Simulation summary

r²SCAN predicts that tetragonal CaMg$_{14}$Hf (space group P4/mmm, No. 123) has a length of lattice vector a of 6.536 Å and a c of 8.730 Å.

r²SCAN gives Ti2CoCu3Al2 (space group Pm) a length of lattice vector a of 5.673 Å, a unit-cell parameter b of 3.222 Å, a c of 5.855 Å and a conventional-cell β of 90.42 deg.

r²SCAN predicts that RuNi4Al5 (space group P4/m) has a length of lattice vector a of 6.416 Å and a c of 2.937 Å.

r²SCAN gives tetragonal yttrium nickel borocarbide (YNi$_2$B$_2$C) (space group I4/mmm, No. 139) a length of lattice vector a of 3.523 Å, a c of 10.38 Å, a D$_{calc}$ of 6.181 g cm⁻³, a ⟨d$_{NN}$⟩ of 1.855 Å and a separation of the closest pair of atoms of 1.494 Å. Measurements on it find a = 3.52 Å (approximate).

PBEsol gives $\mathrm{Bi_{Mo}}$ (site 2 of 2) in trigonal HfNb$_3$Mo$_2$N$_6$ (space group P3m1, No. 156) (1 in 8) a length of lattice vector a of 2.981 Å, a c of 16.54 Å, an average distance from the dopant site to its 6 nearest neighbors of 2.367 Å and an atomic volume change ΔΩ/Ω$_0$ of 2.194 %.

HSE06 gives arsenic incorporated on the phosphorus sublattice (As_P) in CaTiP2O8 (space group C2/m) (1 out of 6) a length of lattice vector a of 8.064 Å, a unit-cell parameter b of 5.256 Å, a c of 7.065 Å, an average distance from the dopant site to its 4 nearest neighbors of 1.679 Å and an atomic volume change ΔΩ/Ω$_0$ of 1.174 %.

PBEsol predicts that monoclinic Ta$_2$Se$_3$ (space group P2$_1$/m, No. 11) has a length of lattice vector a of 6.511 Å, a unit-cell parameter b of 3.360 Å, a c of 9.130 Å, a D$_{calc}$ of 10.26 g cm⁻³, a ⟨d$_{NN}$⟩ of 2.565 Å and a conventional-cell β of 103.8 deg. When it is measured, a = 6.495, b = 3.408, c = 9.206 Å (cell quoted from ICSD 42982, on the paper's own axes) and the density is 10.04 g/cm³ (Mo2S3 type, X-ray density, X-ray diffraction).

r²SCAN gives $\mathrm{Fe_{Si}}$ in orthorhombic Ag$_2$SiS$_3$ (space group Cmc2$_1$, No. 36) (1 in 6) a length of lattice vector a of 11.48 Å, a unit-cell parameter b of 7.009 Å, a c of 6.372 Å, an average distance from the dopant site to its 4 nearest neighbors of 2.257 Å and an atomic volume change ΔΩ/Ω$_0$ of 0.184 %.

HSE06 gives Au substituting for Ag (site 2 of 2) in NaScAg2Cl6 (space group R3) (1 in 8) a length of lattice vector a of 6.828 Å, a c of 18.38 Å, an average distance from the dopant site to its 6 nearest neighbors of 3.124 Å and an atomic volume change ΔΩ/Ω$_0$ of 0.481 %.

r²SCAN predicts that Ge substituting for In (next to 3 P and 1 Sb) in In4P2AsSb (space group P3m1) (1 in 16) has a length of lattice vector a of 4.316 Å, a c of 14.12 Å, an average distance from the dopant site to its 4 nearest neighbors of 2.564 Å and an atomic volume change ΔΩ/Ω$_0$ of -0.719 %.

r²SCAN predicts that orthorhombic TaPd$_6$Cu$_5$ (space group Cmmm, No. 65) has a length of lattice vector a of 3.977 Å, a unit-cell parameter b of 11.86 Å, a c of 6.975 Å, a D$_{calc}$ of 11.48 g cm⁻³, a ⟨d$_{NN}$⟩ of 2.626 Å and a separation of the closest pair of atoms of 2.618 Å.

PBEsol gives monoclinic La$_2$Ti$_2$SiO$_9$ (space group C2/m, No. 12) a length of lattice vector a of 16.95 Å, a unit-cell parameter b of 5.720 Å, a c of 7.604 Å and a conventional-cell β of 111.1 deg. In experiments on it, a = 17.029, b = 5.742, c = 7.631 Å (diffraction structure determination, on the paper's own axes).

r²SCAN predicts that cubic Fe$_3$Ni (space group Pm$\bar{3}$n, No. 223) has a length of lattice vector a of 4.535 Å.

r²SCAN gives $\mathrm{Na_{As}}$ in luzonite Cu$_3$AsS$_4$ (1 in 4) a length of lattice vector a of 5.257 Å, a c of 10.69 Å, an average distance from the dopant site to its 4 nearest neighbors of 2.570 Å and an atomic volume change ΔΩ/Ω$_0$ of 1.979 %.

r²SCAN predicts that GaAl6P4As3 (space group Imm2) has a length of lattice vector a of 3.933 Å, a unit-cell parameter b of 27.54 Å and a c of 5.557 Å.

r²SCAN predicts that monoclinic Ca$_2$IrRhGa (space group C2, No. 5) has a length of lattice vector a of 9.763 Å, a unit-cell parameter b of 5.709 Å, a c of 3.996 Å, a D$_{calc}$ of 7.272 g cm⁻³, a ⟨d$_{NN}$⟩ of 2.711 Å and an average distance from Ga to its 4 nearest neighbors of 2.522 Å.

PBEsol gives Co substituting for Rh (site 1 of 3) in Sc2Ir3Rh3B4 (space group P2/m) (1 in 6) a length of lattice vector a of 5.282 Å, a unit-cell parameter b of 3.036 Å, a c of 9.240 Å, an average distance from the dopant site to its 4 nearest neighbors of 2.062 Å and an atomic volume change ΔΩ/Ω$_0$ of -1.580 %.

r²SCAN gives $\mathrm{P_{Ga}}$ in tetragonal silver gallium telluride (AgGaTe$_2$) (space group I$\bar{4}$2d, No. 122) (1 in 8) a length of lattice vector a of 6.368 Å, a c of 12.19 Å, an average distance from the dopant site to its 4 nearest neighbors of 2.720 Å and an atomic volume change ΔΩ/Ω$_0$ of 0.709 %.

r²SCAN predicts that rhombohedral MnIr$_2$Al$_4$ (space group R$\bar{3}$m, No. 166) has a length of lattice vector a of 4.229 Å, a c of 20.21 Å, a D$_{calc}$ of 8.708 g cm⁻³, a ⟨d$_{NN}$⟩ of 2.516 Å and a separation of the closest pair of atoms of 2.479 Å.

r²SCAN predicts that orthorhombic Zr$_3$Ti$_5$PN$_7$ (space group C222, No. 21) (middle pair) has a length of lattice vector a of 6.350 Å, a unit-cell parameter b of 17.97 Å, a c of 6.349 Å and a shortest P–P distance of 4.490 Å.

r²SCAN predicts that monoclinic B$_6$P$_5$Sb (space group Cm, No. 8) has a length of lattice vector a of 17.12 Å, a unit-cell parameter b of 3.290 Å and a c of 5.716 Å.

r²SCAN gives rhombohedral Rb$_5$AgSb$_2$ (space group R$\bar{3}$m, No. 166) a length of lattice vector a of 6.233 Å and a c of 29.78 Å.

r²SCAN predicts that Sn substituting for V in Ta6VRu (space group I4/mmm) (1 in 4) has a length of lattice vector a of 4.584 Å, a c of 12.98 Å, an average distance from the dopant site to its 8 nearest neighbors of 2.864 Å and an atomic volume change ΔΩ/Ω$_0$ of 1.516 %.

r²SCAN gives $\mathrm{C_{As}}$ (site 3 of 4) in rhombohedral InGa$_2$Al$_3$As$_6$ (space group R3, No. 146) (1 in 24) a length of lattice vector a of 6.950 Å, a c of 19.82 Å, an average distance from the dopant site to its 4 nearest neighbors of 2.022 Å and an atomic volume change ΔΩ/Ω$_0$ of -2.727 %.